Calculated properties

V_As (q = 0) (site 4 of 5) in Al2In4As5Sb (Cm, monoclinic) (36-atom simulation cell) was studied in HSE06, where its calculated widest gap near the Fermi level equals 0.663 eV, its calculated gap between filled and empty levels equals 0.000 eV and its largest spin moment on one atom equals 0.048 μB.

Within PBE, O_P in In6P3SbAs2 (P31m, trigonal) (on 1 of 9 sublattice sites) is found to have a calculated widest gap near the Fermi level of 0.257 eV and a calculated gap between filled and empty levels of 0.000 eV.

Within PBE0, Bi_Pb in ordered PbZr0.5Ti0.5O3 (I4mm, tetragonal) (dopant: Bi, 25%) (remark: doubtful: the moment doesn't fit the electron count, so bands are partly filled on this k-mesh) is found to have a calculated widest gap near the Fermi level of 2.631 eV, a calculated gap between filled and empty levels of 0.000 eV, a net spin moment of the cell of 0.750 μB and a largest spin moment on one atom of 0.416 μB.

Si_Al (site 4 of 5) in Al5InAs6 (P1, triclinic) (on 1 of 10 sublattice sites) was studied in PBEsol, where its calculated widest gap near the Fermi level equals 0.726 eV and its calculated gap between filled and empty levels equals 0.000 eV.

Within LDA, a two-dimensional structure of AgP2BiSe6 is found to have a calculated widest gap near the Fermi level of 1.320 eV and a calculated gap between filled and empty levels of 1.320 eV.

Within LDA, a neutral Cd interstitial in zinc-blende CdSe (F-43m) (32-atom cell) (remark: doubtful) is found to have a calculated widest gap near the Fermi level of 0.701 eV. As measured, undoped CdSe (sphalerite, F-43m) has a band gap of 1.7 eV (300 K, direct).

O_F (site 2 of 4) in NiMg3F8 (P2/m, monoclinic) (dopant: O, 12.5%) was studied in WC, where its calculated widest gap near the Fermi level equals 2.500 eV and its calculated gap between filled and empty levels equals 0.080 eV.

Within PBEsol, V_Ge (q = 0) (site 4 of 4) in ordered Sn0.2Ge0.8Se0.2Te0.8 (Cm, monoclinic) (30-atom simulation cell) is found to have a calculated widest gap near the Fermi level of 0.734 eV and a calculated gap between filled and empty levels of 0.000 eV.

Zn_Al in ordered Ga0.5Al0.5Sb (P3m1, trigonal) (dopant: Zn, 25%) was studied in mBJ, where its calculated widest gap near the Fermi level equals 0.532 eV and its calculated gap between filled and empty levels equals 0.000 eV.

Within HSE06, a two-dimensional structure of GaS is found to have a calculated widest gap near the Fermi level of 3.588 eV and a calculated gap between filled and empty levels of 3.588 eV.

A neutral Al interstitial in zinc-blende AlP (F-43m) (54-atom cell) was studied in LDA (remark: doubtful: the moment doesn't fit the electron count, so bands are partly filled on this k-mesh), where its calculated widest gap near the Fermi level equals 1.006 eV and its calculated gap between filled and empty levels equals 0.000 eV. In the lab, undoped AlP (zincblende, F-43m) shows a band gap of 2.45 eV (298 K, indirect).

N_O (next to 1 Co and 3 Cr) in Cr4MgCoO8 (F-43m, cubic) (dopant: N, 12.5%) was studied in r2SCAN (remark: not the ground state), where its calculated widest gap near the Fermi level equals 0.690 eV and its calculated gap between filled and empty levels equals 0.033 eV.

Within PBEsol, Zn_Al in delafossite AlCuO2 (R-3m, rhombohedral) (+0.8% biaxial strain in the (0001) plane, 1/7 doping) (remark: doubtful) is found to have a calculated widest gap near the Fermi level of 1.958 eV.

A two-dimensional structure of ordered Zr0.75Hf0.25Se2 was studied in PBEsol, where its calculated widest gap near the Fermi level equals 0.827 eV and its calculated gap between filled and empty levels equals 0.827 eV.

Within rSCAN, Sn_Sb in zincblende GaSb (F-43m, cubic) (on 1 of 16 sublattice sites) is found to have a calculated widest gap near the Fermi level of 0.425 eV and a calculated gap between filled and empty levels of 0.000 eV. As measured, undoped GaSb (zincblende, F-43m) has a band gap of 0.81 eV (4 K).

Within mBJ, InZnScO4 (R3m, rhombohedral) is found to have a calculated widest gap near the Fermi level of 3.423 eV and a calculated gap between filled and empty levels of 3.423 eV.

Within HSE06@PBE, V_S (q = 0) in ordered MgS0.5Se0.5 (C2/m, monoclinic) (biaxial ε∥ = -2.4% in (11-20) ({110} in cubic indices), 72 atoms/cell) is found to have a calculated widest gap near the Fermi level of 1.754 eV and a calculated gap between filled and empty levels of 1.754 eV.

Within r2SCAN, Ga_Ge (site 2 of 3) in ordered Ge0.75Si0.25 (R-3m, rhombohedral) (biaxial ε∥ = +1% in (0001) ({111} in cubic indices), 1/24 substitution) is found to have a calculated widest gap near the Fermi level of 0.324 eV and a calculated gap between filled and empty levels of 0.000 eV.

H_O in α-quartz SiO2 (P3_121, trigonal) (on 1 of 18 sublattice sites) was studied in PBE0@PBE, where its calculated widest gap near the Fermi level equals 3.528 eV, its calculated gap between filled and empty levels equals 3.335 eV, its net spin moment of the cell equals 1 μB and its largest spin moment on one atom equals 0.284 μB. As measured, undoped SiO2 (α-quartz, P3121) has a band gap of 8.9 eV.

Within HSE06, V_Ti (q = 0) in ordered BaZr0.5Ti0.5O3 (P4mm, tetragonal) (40-atom simulation cell) is found to have a calculated widest gap near the Fermi level of 3.101 eV, a calculated gap between filled and empty levels of 0.181 eV, a net spin moment of the cell of 4 μB and a largest spin moment on one atom of 0.588 μB. As measured, undoped BaZr0.5Ti0.5O3 (alloy, Pm-3m) has a band gap of 3.3 eV (diffuse reflectance).

Within PBE+D4, Bi_Te (q = 0) (site 3 of 4) in BiSb3S2Te4 (Cm, monoclinic) (30-atom simulation cell) is found to have a calculated widest gap near the Fermi level of 0.388 eV and a calculated gap between filled and empty levels of 0.000 eV.

Within PBE, Te_Ga (q = 0) (site 2 of 3) in a sheet of GaTe (36-atom simulation cell) is found to have a calculated widest gap near the Fermi level of 0.467 eV and a calculated gap between filled and empty levels of 0.290 eV.

Within HSE06, a neutral Li-on-Mg antisite in LiMgH3 (R3c) (70-atom cell) is found to have a calculated widest gap near the Fermi level of 4.600 eV, a calculated gap between filled and empty levels of 0.191 eV, a net spin moment of the cell of 1 μB and a largest spin moment on one atom of 0.051 μB.

Nb_Ta (site 1 of 2) in Ta2ScLuO8 (P2, monoclinic) (on 1 of 4 sublattice sites) was studied in HSE06, where its calculated widest gap near the Fermi level equals 5.275 eV and its calculated gap between filled and empty levels equals 5.275 eV.

Within PBE0, Si_Bi (site 2 of 2) in VBi2AsO8 (C2, monoclinic) (on 1 of 4 sublattice sites) is found to have a calculated widest gap near the Fermi level of 2.121 eV and a calculated gap between filled and empty levels of 0.000 eV.

V_Se (q = 0) in MoSSe (P-6m2, hexagonal) (24-atom simulation cell) was studied in HSE06, where its calculated widest gap near the Fermi level equals 0.757 eV and its calculated gap between filled and empty levels equals 0.757 eV. As measured, MoSSe (P3m1) has an optical gap of 1.78 eV (film, 1 layer, 0 K, photoluminescence of the neutral exciton).

O_i (q = 0) in ordered Mg0.25Cd0.5Zn0.25O (Pm, monoclinic) (32-atom simulation cell) was studied in r2SCAN+D3(BJ), where its calculated widest gap near the Fermi level equals 1.025 eV and its calculated gap between filled and empty levels equals 1.025 eV.

Within HSE06@PBE, matlockite-type BaFCl is found to have a calculated widest gap near the Fermi level of 6.821 eV and a calculated gap between filled and empty levels of 6.821 eV.

V_Sc (q = 0) in GaScO3 (R3c, rhombohedral) (40-atom simulation cell) was studied in LDA, where its calculated widest gap near the Fermi level equals 3.549 eV and its calculated gap between filled and empty levels equals 0.000 eV.

Se_As (next to 1 B) in Al2BAs3 (P3m1, trigonal) (on 1 of 12 sublattice sites) was studied in LDA, where its calculated widest gap near the Fermi level equals 0.648 eV and its calculated gap between filled and empty levels equals 0.000 eV.

Within HSE06@PBE, O_i (q = 0) in K3ClI2 (C2/m, monoclinic) (24-atom supercell, +2.4% in-plane biaxial strain, (11-20)-oriented in the ordered crystal's frame) is found to have a calculated widest gap near the Fermi level of 3.669 eV and a calculated gap between filled and empty levels of 3.669 eV.

V_O (q = 0) (4-fold site) in polar orthorhombic HfO2 (Pca2_1, orthorhombic) (24-atom simulation cell) was studied in r2SCAN, where its calculated widest gap near the Fermi level equals 2.502 eV and its calculated gap between filled and empty levels equals 1.701 eV. Experimentally, undoped HfO2 (monoclinic, P21/c) has a band gap of 5.8 eV.